Computed values

When Y$_2$Sc$_2$InN$_5$ (C2/m, monoclinic) is calculated with DFT-LDA, the harmonic average of the effective mass of holes over crystal directions is 0.557 m_e.
We ran MACE-MPA-0 (machine-learned potential) on Y substituting for Zr (site 1 of 2) in Zr2GeSiO8 (I-4) (1 in 4) and found that its substitution energy E$_{sub}$ is 1.53 eV.
When PdPt$_3$Ge$_2$Si$_2$ (Pm, monoclinic) is calculated with DFT (PBE), the average distance between Pt and its 10 nearest neighbours is 2.737 angstrom and the average distance between Pd and its 10 nearest neighbours is 2.728 angstrom.
We ran rVV10 on In$_6$Te$_7$Se (R3m, rhombohedral) (two solute atoms far from each other) (remark: doubtful) and found that its electronic DOS in a window of about ±0.4 eV centered on the Fermi energy is 0.310 states/eV per atom.
We ran HSE06@PBE on a (10$\bar{1}$0) slab of wurtzite magnesium telluride (11.9 Å slab) and found that its calculated lowest direct bandgap is 3.272 eV. As measured, bulk MgTe (β, wurtzite, P63mc) has a band gap of 3.49 eV (direct).
When MgCd$_3$S$_4$ (P2$_1$/m, monoclinic) is calculated with SevenNet-0 (machine-learned potential), the E$_f$ is -0.73 eV atom⁻¹.
When titanium (Ti) (Fm$\bar{3}$m, cubic) is calculated with DFT-LDA, the average volume per atom is 16.1 Å³ per atom. Experimentally, Ti (P63/mmc) has a volume of 17.66 Å³/atom (diffraction).
When a slab cut parallel to the (001) plane of CuAl$_5$ (thickness ≈ 13 Å, indexed as {111} in the underlying cubic cell, Mg substituted for the outermost Al) is calculated with DFT-LDA (remark: doubtful), the electronic DOS in a window of about ±0.2 eV centered on the Fermi energy is 0.361 states/eV per atom.
When cubic tin monophosphide is calculated with DFT (PBE), the cell length a is 5.589 angstrom, the volumetric mass density is 5.695 g/cm3, the average nearest-neighbor distance ⟨d$_{NN}$⟩ is 2.795 angstrom and the closest atom–atom distance is 2.795 angstrom. As measured, it has a = 5.536 Å (NaCl type) and a density of 5.86 g/cm³ (NaCl type, high-pressure phase quenched to ambient, powder X-ray diffraction).
We ran HSE06 hybrid DFT on a (11$\bar{2}$0) slab of SnSi$_5$ (P3m1, trigonal) (7.9 Å thick hydrogen-passivated film) and found that its E$_{vac}$ − E$_{CBM}$ is 3.28 eV.
We ran DFT (PBEsol) on a (001) slab of diiron arsenide (Fe$_2$As) (P4/nmm, tetragonal) (5.8 Å slab) and found that its surface energy per unit area is 1.02 J/m².
When Cs$_4$NaLiGa$_2$Cl$_{12}$ (R3m, rhombohedral) is calculated with DFT (PBE), the average volume per atom is 29.1 Å³ per atom.
When a neutral missing O atom ($\mathrm{v_{O}}$) (site 2 of 2) in HfZrGe$_2$O$_8$ (C2, monoclinic) (supercell size: 24 atoms) is calculated with DFT (PBEsol) (remark: doubtful: it relaxed to a cell whose proportions differ from the given one's by over 8%), the calculated max. energy gap near E$_F$ is 2.668 eV and the calculated E$_{gap}$ (HOMO-LUMO) is 2.668 eV.
When a (001) slab of rock-salt yttrium nitride (9.7 Å slab) is calculated with RPBE, the ionization energy is 2.96 eV.
We ran DFT (PBE) on the (110) surface of RuFe (Pm-3m) (6.3 Å film) and found that its work function Φ is 4.85 eV.
When ZrAl (P4/mmm, tetragonal) is calculated with DFT-LDA (remark: doubtful: it includes the strain energy of another functional's geometry), the mixing energy relative to Zr and Al in the Fm$\bar{3}$m structure is -471.8 meV atom⁻¹.
We ran PBE+D3(BJ) on Sn4S5Se3 (P3m1) (remark: without LO-TO splitting) and found that its highest Γ-point phonon frequency is 313 cm⁻¹.
We ran r2SCAN meta-GGA on a (11$\bar{2}$0) slab of Pb$_3$C$_2$Ge (P3m1, trigonal) (8.0 Å slab) and found that its E$_{vac}$ − E$_{CBM}$ is 4.22 eV.
We ran DFT (PBEsol) on the (11-20) surface of ScAlO3 (R3c) (5.1 Å film) (remark: doubtful: it includes the strain energy of another functional's geometry) and found that its surface energy per unit area is 1.69 J/m².
We ran MEAM (force field) on the (100) surface of CoCu2 (I4/mmm) (6.1 Å film) and found that its surface energy per unit area is 1.59 J/m².
We ran SCAN on ZnVF$_5$ (C2/c, monoclinic) and found that its maximum spin magnetic moment on a single atom is 1.831 μB.
When a (100) slab of Cs$_3$Rb$_3$Cl$_3$IBr$_2$ (Cmm2, orthorhombic) (8.7 Å slab) is calculated with SevenNet-0 (machine-learned potential), the surface energy per unit area is 0.11 J/m².
We ran DFT (PBE) on a neutral missing Te atom ($\mathrm{v_{Te}}$) (next to 3 Ge and 3 Te) in GST124 (GeSb$_2$Te$_4$) (R$\bar{3}$m, rhombohedral) (supercell size: 28 atoms) and found that its electronic DOS in a window of about ±0.4 eV centered on the Fermi energy is 0.491 states/eV per atom.
When I substituting for S ($\mathrm{I_{S}}$) (site 1 of 2) in In$_3$GaSe$_2$S$_2$ (P3m1, trigonal) (12.5% I substitution) is calculated with DFT-LDA (remark: doubtful: the moment doesn't fit the electron count, so bands are partly filled on this k-mesh), the calculated max. energy gap near E$_F$ is 0.221 eV and the calculated E$_{gap}$ (HOMO-LUMO) is 0.000 eV.
We ran DFT-LDA on a (110) slab of PtNiSi$_2$ (P4mm, tetragonal) (4.6 Å slab) and found that its average nearest-neighbor distance ⟨d$_{NN}$⟩ is 2.322 angstrom, its film thickness measured between the outermost atomic centers is 2.559 angstrom and its closest atom–atom distance is 2.257 angstrom.
We ran DFT (PBEsol) on Sn2Si3 (R3m) and found that its electronic DOS in a window of about ±0.4 eV centered on the Fermi energy is 0.061 states/eV per atom.
We ran r2SCAN meta-GGA on PbCdSSe (R3m, rhombohedral) and found that its average volume per atom is 24.8 Å³ per atom.
We ran r2SCAN meta-GGA on beta-MoSi2 (P6222) (remark: doubtful: it includes the strain energy of another functional's geometry) and found that its E$_f$ is -0.43 eV atom⁻¹. In experiments on MoSi2 (I4/mmm), the formation enthalpy is -31.48 kcal/mol (298 K).
We ran DFT (PBEsol) on Sb substituting for Si ($\mathrm{Sb_{Si}}$) in beta-silicon nitride (1 out of 18) and found that its total spin magnetic moment of the cell is 1 μB and its maximum spin magnetic moment on a single atom is 0.152 μB.
We ran DFT (PBE) on NaLiNb$_2$O$_6$ (R3, rhombohedral) and found that its calculated max. energy gap near E$_F$ is 4.027 eV and its calculated E$_{gap}$ (HOMO-LUMO) is 4.027 eV.
We ran DFT (PBEsol) on Sc substituting for Zr ($\mathrm{Sc_{Zr}}$) in zirconia (ZrO$_2$) (P4$_2$/nmc, tetragonal) (1 out of 8) and found that its cell length a is 3.603 angstrom, its lattice parameter c is 5.122 angstrom, its mean dopant–neighbour distance over the 4 closest atoms is 2.087 angstrom and its relative change in mean atomic volume is -0.120 %.
We ran DFT (PBE) on a neutral missing Ta atom ($\mathrm{v_{Ta}}$) (site 1 of 2) in LaYTa$_2$O$_8$ (P2, monoclinic) (supercell size: 24 atoms) and found that its average outward displacement of the defect's nearest neighbors is 0.207 angstrom and its max. displacement of host atoms is 0.402 angstrom.